We ran DFT (PBEsol) on KAg₂PO₃S (Cm) (remark: without LO-TO splitting) and found that its top optical phonon is 1084 cm⁻¹.
When TiTaNb₂ intermetallic (Pmmm) is calculated with DFT (LDA), the volume is 17 Å³ per atom.
We ran HISS on Al₃N₂P (P3m1) (shear strain of +4.5% between the [0001] and [11-20] directions) and found that its energy relative to the unstrained cell is 6.124 meV/atom and its shear stress is 3.330 GPa.
When Ca₁₀CuAg intermetallic (I4/mmm) (-2.4% (110) biaxial strain) is calculated with PET-OMat-S (machine-learned potential), the lowest optical phonon at the zone centre (negative if imaginary) is 45.79 cm⁻¹.
We ran MN12-SX on AlB2-type HfB₂ (+3% strain along the [11-20] axis, no transverse cell relaxation) and found that its density of states within about 0.2 eV of the Fermi level is 0.086 states/eV per atom.
When Zr₃Nb₅Pd₂ intermetallic (Amm2) is calculated with PET-MAD-S 1.6 (machine-learned potential), the volume is 19 Å³ per atom.
We ran DFT (r2SCAN) on the vanadium tungsten carbide V₄WC₄ (I4/m) (remark: without LO-TO splitting) and found that its top optical phonon is 732 cm⁻¹.
We ran hybrid DFT (HSE06) on low-pressure Mg₃BN₃ (+1% (11-20) biaxial strain) and found that its lattice constant a is 3.549 Å, its lattice constant c is 16.19 Å, its density is 2.387 g/cm³, its mean distance to the nearest neighbour is 1.744 Å, its shortest distance from Mg to its first shell of neighbours is 2.039 Å and its longest distance from Mg to its first shell of neighbours is 2.147 Å. When Mg3BN3 (hexagonal, Mg3BN3(I), low-pressure phase, P63/mmc) is measured, the density is 2.4 g/cm³ (calculated from lattice parameters). When unstrained Mg3BN3 (P63/mmc) is measured, a = 3.545, c = 16.035 Å (diffraction).
When Ti₂Ta₅Hf intermetallic (I4/mmm) is calculated with DFT (PBEsol), the bulk modulus is 167 GPa.
When Cs₂AgBiCl₆ double perovskite (Fm-3m) (-1.6% (001) biaxial strain) is calculated with hybrid DFT (HSE06), the computed smallest direct gap is 3.783 eV.
We ran OFR2 on the molybdenum tantalum tungsten nitride Mo₂TaW₂N₅ (P3m1) and found that its density of states within about 0.2 eV of the Fermi level is 0.452 states/eV per atom.
We ran PBEsol+DMFT on NbFePtPd intermetallic (I-4m2) (in the VFePtPd lattice) and found that its largest lasting moment of a d shell in the paramagnet is 1.665 μB, its largest instantaneous moment of a d shell is 2.273 μB and its mass enhancement of the quasiparticles is 2.858.
When MnCo intermetallic (Pmma) (+0.5% (001) biaxial strain) is calculated with DFT (r2SCAN), the density of states within about 0.2 eV of the Fermi level is 0.853 states/eV per atom, the mean Fermi velocity is 3.076 10⁵ m/s, the energy relative to the unstrained cell is 1.090 meV/atom and the mean in-plane stress, positive in tension is 3.214 GPa.
We ran DFT (r2SCAN) on akimotoite (MgSiO3) (R-3) (+1.5% uniaxial strain along [1-100], other dimensions held) and found that its energy relative to the unstrained cell is 2.786 meV/atom and its uniaxial stress, positive in tension is 6.704 GPa.
We ran hybrid DFT (HSE06) on CaAgGaSe₂S (P1) and found that its volume is 25 Å³ per atom.
When the nickel indium germanide Ni₄InGe₃ (Im-3m) (in the Ni₄AlGe₃ lattice) is calculated with optB86b-vdW, the density of states within about 0.2 eV of the Fermi level is 0.442 states/eV per atom and the largest spin moment on one atom is 0.000 μB.
We ran PET-OMAD-S (machine-learned potential) on Ti₂Ru₃PtAl₂ intermetallic (P4/mmm) and found that its volume is 14 Å³ per atom.
We ran PET-OMat-S (machine-learned potential) on the titanium tungsten carbide Ti₄WC₄ (I4/m) (remark: without LO-TO splitting) and found that its top optical phonon is 694 cm⁻¹.
When Fr₅CuO₂Po (P4/mmm) ([110] axis strained uniaxially by +1%) is calculated with LC-ωPBE, the computed band gap is 6.0 eV.
We ran HSE06+D3(BJ) on Nb₃SeO₈ (C2/m) and found that its volume is 13 Å³ per atom.
When Rb₂PdAsP (P2₁/m) is calculated with DFT (PBEsol), the lowest optical phonon at the zone centre (negative if imaginary) is 48.10 cm⁻¹.
When Li₅H₄F (R-3m) is calculated with hybrid DFT (HSE06), the energy of formation is -1.0 eV per atom.
When the barium lead tungsten oxide BaPbWO₆ (P312) is calculated with DFT (PBEsol) (remark: doubtful), the hole mass (harmonic mean over directions) is 2.828 m_e.
When ZnHgSeTe (P3m1) is calculated with hybrid DFT (HSE06), the computed smallest direct gap is 0.198 eV.
We ran WC on LiLa₂AuO₂Te₂ (P-4m2) and found that its computed smallest direct gap is 1.219 eV.
When Pb3Bi2S6 (R-3m) is calculated with rVV10, the mean electron mass is 0.24 electron masses.
When MoPt3 (P4/mmm) is calculated with DFT (PBEsol), the density of states within about 0.2 eV of the Fermi level is 0.700 states/eV per atom, the mean Fermi velocity is 5.844 10⁵ m/s, the shear modulus (Hill average) is 121.2 GPa, the Young's modulus (Hill average) is 319.4 GPa, the elastic constant C11 is 523.2 GPa and the elastic constant C12 is 136.7 GPa.
When the calcium gold silicide Ca₂Au₃Si (R-3m) is calculated with rMGGAC, the density of states within about 0.2 eV of the Fermi level is 0.360 states/eV per atom.
We ran PET-MAD-S 1.6+D3(BJ) (machine-learned potential) on CdGaAlSTe₃ (P1) and found that its shear modulus (Hill average) is 19.04 GPa, its Young's modulus (Hill average) is 48.26 GPa, its highest zone-centre vibration of the computed cell is 407.2 cm⁻¹, its Poisson's ratio (Hill average) is 0.267, its longitudinal speed of sound in a polycrystal is 3.463 km/s and its transverse speed of sound in a polycrystal is 1.952 km/s.
We ran r2SCAN+SOC on the silver gallium aluminum sulfide AgGa₄AlS₈ (P-42m) and found that its energy of formation is -0.9 eV per atom.
We ran MACE-MPA-0 (machine-learned potential) on YInOSe₂ (P4/nmm) and found that its lowest optical phonon at the zone centre (negative if imaginary) is 27.33 cm⁻¹.
When Rh2Pt (Immm) is calculated with hybrid DFT (HSE06), the volume is 14 Å³ per atom.